La2Po3 (#166) by HSE06 → calculated electronic band gap 1.60 eV
Al20Mg2Na4O33F2 (#166) by HSE06 → calculated direct band gap 5.40 eV
MoV4TiO9 (#2) by HSE06 → magnetic moment 0.00 μ_B/atom
Y3LaO6 (#146) by r2SCAN+U, at the ground state's structure → estimated energy separation from the Ce³⁺ 5d state to the conduction band minimum 0.47 eV
Ga4Au2PtBa (#123), (001)-oriented surface by PBEsol → work function 1.88 eV
Hf2Ga5La2Ca4Si4BO28 (#5) by HSE06 → ΔH_f -2.90 eV/atom
CrZr2VN4 (Imma), interstitial H by r2SCAN → H binding energy (one added atom) -1.42 eV, lattice volume expansion due to a single hydrogen interstitial 3.3 Å³, ΔM_tot of the cell on adding one H atom 0.71 μ_B
SF8 (#15), (11-2)-oriented surface by r2SCAN+rVV10 → specific surface energy 0.09 J m⁻²
In3Ni2Sr (#191) by r2SCAN → magnetic moment 0.00 μ_B/atom
AlCuP4 (#76) by r2SCAN, with faces that a learned potential relaxed and DFT didn't → E_f (5 nm NP, from slabs relaxed by MLIP, not DFT) -0.168 eV/atom
Pt8Na (#164) by r2SCAN → magnetic moment 0.00 μ_B/atom
Be3Ba4SiO6N2 (#12) by HSE06 → calculated electronic band gap 3.84 eV
Cu2Se (#2), element: Cu, temperature: 600, vacancies: 0 by PET-MAD corrected by r2SCAN, by classical dynamics → base-10 logarithm of the tracer self-diffusion coefficient of copper at 600 K with no defects introduced (value or upper bound) -5.32 log₁₀ of cm²/s
Zn3GeO2N2 (#26) by HSE06 → volume per atom 11.6 Å3/atom
Al8La5Sr3O24 (#221) by r2SCAN (remark: the magnetic order is undecided) → largest site-resolved magnetic moment 0.13 μ_B, magnetization 0.08 T, magnitude of the spin polarization at the Fermi level 74 %, energy of the lowest non-ferromagnetic order relative to the ferromagnetic state 1 meV per magnetic atom
AuCu11Sr3RbO16 (#44) by HSE06 → calculated electronic band gap 1.45 eV
Fe4N3 (#139), (101)-oriented surface by r2SCAN → specific surface energy 1.54 J m⁻²
Re5WSc3 (#74), (011)-oriented surface by r2SCAN → work function 3.84 eV
Sn3Mg2Se8 (#212) by HSE06 → calculated direct band gap 1.21 eV
MoSi7Se8S7F (P1) by r2SCAN+rVV10 (remark: the magnetic order is undecided) → largest site-resolved magnetic moment 1.89 μ_B, magnetization 0.06 T, energy of the lowest non-ferromagnetic order relative to the ferromagnetic state 0.0 meV per magnetic atom
scheelite-type LaAsO4 by r2SCAN (remark: without LO-TO splitting) → highest Γ-point phonon frequency 830 cm-1
CaNaSbO4 (#60), (110)-oriented surface by r2SCAN → specific surface energy 0.77 J m⁻²
Th3GaIn2CsTe3 (#8) by r2SCAN+rVV10 → G 20 GPa, modulus of elasticity 51 GPa
ordered Mg0.5Cd0.5SnAs2 (#82) by HSEsol → ΔH_f -0.28 eV/atom
orthorhombic VInO4 by HSE06 → calculated direct band gap 4.83 eV, calculated density 4.67 g/cm3, energy relative to competing phases -27 meV per atom [experiment: VInO4 (phase not stated): density 4.61 g/cm³ (crystalline phase)]
ThGeSe (#139) by r2SCAN → calculated density 8.76 g/cm3, E_coh 5.57 eV/atom, DOS(E_F) 0.164 per eV per atom [experiment: ThGeSe (phase not stated): density 8.75 g/cm³ (tetragonal, experimental density)]
LaYO2CN2 (#11), pH: 7 by a Pourbaix diagram (r2SCAN+rVV10, with tabulated energies of ions and oxides) → thermodynamic driving force for aqueous decomposition at pH 7 and a potential of 1.23 V 1.52 eV/atom, fraction of non-O, non-H atoms dissolved or released as gas at pH 7 and 1.23 V 50 %, V(O-containing solid products)/V(parent) at pH 7, E = 1.23 V 1.0
SnS (Pnma) by HSE06+D3 → calculated electronic band gap 0.49 eV [experiment: band gap 1.1 eV (orthorhombic, approximate)]
InTa36Si17C18 (#8), (100)-oriented surface by r2SCAN → specific surface energy 1.91 J m⁻²
Co2HfSi2 (#129) by r2SCAN → signed spin polarisation of the current (majority +, minority −) 0.00 %, minimum plasma energy ħω_p over all directions 2.65 eV, ħω_p (largest principal component) 4.13 eV, bulk resistivity times mean free path, ρ_0λ 14.6 10⁻¹⁶ Ω m², ρ × λ (best axis) 12.0 10⁻¹⁶ Ω m², resistivity–mean free path product along the least favorable axis 25.8 10⁻¹⁶ Ω m²
ordered Mg0.6Zn0.4O (#166) by r2SCAN → magnetic moment 0.00 μ_B/atom
In2ZnAs2Te (#156) by r2SCAN+rVV10 → calculated density 5.62 g/cm3, E_coh 3.01 eV/atom